How well do first-principles methods describe CNSF5 (Pnma)?

### Volume
| source | value | notes |
|---|---|---|
| r2SCAN+rVV10 | 13.26 Å³/atom | calculated |
| lab | 14.56 Å³/atom | diffraction |